Calculated properties

compound	space group	case	functional	calculated VBM–CBM gap [eV]	experiment
Fe4HfSi3	P4/mmm	-	DFT-PBEsol	0.00	-
RaCd2Sb2	P-3m1	on the lattice of RaCd2As2	DFT-HSE06	0.97	-
Ca4Po3Te	Pm-3m	-	DD-PBE0	2.26	-
Mg2Se3O	P2_1	on the lattice of Mg2S3O	DFT-PBEsol	0.93	-
Cd2Sn2P3Sb	C2	+4.5% biaxial strain in the (010) plane, other dimensions held	DFT-HSE06	0.31	-
CdZn3Se3Te	Cm	+3% uniaxial strain along [001]	DFT-HSE06	1.16	-
RbLiTlSb	R3m	-	SCAN	0.48	-
PbHg3Te4	P-43m	-	WC	0.00	-
Ca3Sn2PbTe6	C2/m	+1% biaxial strain in the (001) plane	DD-r²SCANH+SOC	0.24	-
BaLuO6Br	P312	at 9 GPa	vdW-DF2	0.51	-
TiNb5Al2C4	P3m1	-	DFT-HSE06	0.00	-
ZrNbRuN3	P6_322	-	rSCAN	0.00	-
Hf3Ge3N8	R-3m	+1.5% biaxial strain in the (11-20) plane	DFT-HSE06	2.43	-
Cu3TaSe4	P-43m	-	HSE12s	1.30	band gap = 2.43 eV (powder, optical absorption)
ZnAl2SnSb4	I-42m	-	DFT-r2SCAN	0.63	-
Zr2ZnN	Cmcm	-	HISS	0.00	-